Sr3TlN (C2/m) by r²SCAN -> volume 31.2 Å³ per atom
Ba2Al7Si (P-4m2) by r²SCAN -> volume 23.3 Å³ per atom
Tm3Mg2Al (Cmmm) by r²SCAN -> volume 24.7 Å³ per atom
LiAgZn6 (Pmm2) by r²SCAN -> volume 14.4 Å³ per atom
WTe₃O₁₂ (P-1, triclinic) by r²SCAN -> volume 11.8 Å³ per atom
orthorhombic germanium monotelluride by HSE06+D3 -> volume 27.1 Å³ per atom; vs experimental value: GeTe (Fm-3m): volume 27.16 Å³/atom (diffraction)
ZnCo2S4 (Fd-3m) by r²SCAN -> volume 15.7 Å³ per atom
InMg₃N (Pm-3m, cubic) by HSE -> volume 16.6 Å³ per atom
In24V7AsO56 (Fmm2) by r²SCAN -> volume 11.9 Å³ per atom
LuSeO₃F (P2₁/c, monoclinic) by HSE -> volume 13.2 Å³ per atom
PdNi₂Si₄ (R-3m, rhombohedral) by r²SCAN -> volume 13.6 Å³ per atom
MnPtZn2 (Fm-3m) by r²SCAN -> volume 14.1 Å³ per atom
orthorhombic perovskite LuNdO₃ by r²SCAN -> volume 14.3 Å³ per atom
tantalum monoboride (I4₁/amd, tetragonal) by r²SCAN -> volume 11.2 Å³ per atom; vs experimental value: TaB (Cmcm): volume 11.21 Å³/atom (diffraction)
TiAlSc₃Ge₃O₁₄ (Cm, monoclinic), no spin by r²SCAN -> volume 10.0 Å³ per atom
In₂CuY (I4/mmm, tetragonal) by r2SCAN+rVV10 -> volume 21.0 Å³ per atom
SnAlCuSe₄ (I-4, tetragonal) by r2SCAN+rVV10 -> volume 24.6 Å³ per atom
cubic lead titanium oxide by r²SCAN -> volume 12.2 Å³ per atom; vs experimental value: PbTiO3 (P4mm): volume 12.66 Å³/atom (90 K, diffraction)
La₈PbSrSi₆O₂₆ (P3, trigonal) by r²SCAN -> volume 14.2 Å³ per atom
PtRh₃H (Pm-3m, cubic) by r²SCAN -> volume 11.8 Å³ per atom
CuNi₃La₃ (Cmcm, orthorhombic) by r²SCAN -> volume 20.4 Å³ per atom
InBi₃S₆ (R3m, rhombohedral) by HSE06+D3 -> volume 23.8 Å³ per atom
NaCH₂ON₅·2H₂O (C2/c, monoclinic) by r²SCAN -> volume 9.8 Å³ per atom
GaInBa₂O₅ (Imma, orthorhombic) by r2SCAN+rVV10 -> volume 15.6 Å³ per atom